Computed values

crystal; symmetry; system; lab value; theory; remark; result
rhombohedral barium titanium oxide; -; -; BaTiO3 (P4mm): formation enthalpy -1653 kJ/mol, or -3.4266 eV/atom (298 K); r²SCAN; -; formation energy from the elements -3.40 eV/atom
wurtzite silicon carbide; -; (0001) in-plane biaxial strain of +0.5%; unstrained SiC (P63mc): electronic permittivity 6.51 (in the basal plane, long-wavelength limit of Cauchy fit to measured indices); GGA-PBE; -; "lowest zone-center optical phonon frequency (negative if imaginary) 257.3 cm^-1; mean high-frequency relative permittivity 7.098"
ordered Hf0.75Ti0.25S2; P2/m; (001) in-plane biaxial strain of +1.5%; -; GLLB-SC; -; directionally averaged hole effective mass (harmonic mean) 0.678 m0
MgCdZn4O6; P2/m; (001) in-plane biaxial strain of -0.8%; -; GGA-PBEsol; -; cell volume per atom 10.2 Å3/atom
BaAl2PbO6; P4/mmm; -; -; MACE-MPA-0 (machine-learned potential); without LO-TO splitting; ω_max(Γ) 616 cm^-1
NbCoTe2; -; 2D sheet, +1% in-plane biaxial strain; -; GGA-PBEsol; -; lowest zone-center optical phonon frequency (negative if imaginary) 35.31 cm^-1
Zn2SnSiO6; R3; -; -; GGA-PBEsol; -; effective mass of electrons 0.23 m0
L10 PtPd; P4/mmm; -; -; PBE+SOC; -; "N(E) within ~0.2 eV of EF 1.656 states/eV per atom; mean Fermi speed 3.086 10⁵ m/s"
ordered PdGe0.125Si0.875; Pm; -; -; r²SCAN; doubtful: it includes the strain energy of another functional's geometry; formation energy from the elements -0.50 eV/atom
ScGa3O6; Cm; +2% biaxial strain in the (001) plane; -; r²SCAN; -; cell volume per atom 10.9 Å3/atom
cubic Laves phase TiCo2; -; -; -; r²SCAN; -; N(E) within ~0.2 eV of EF 1.334 states/eV per atom
CsPbSnBr5; Fmmm; -; -; LDA; -; lowest zone-center optical phonon frequency (negative if imaginary) 32.57 cm^-1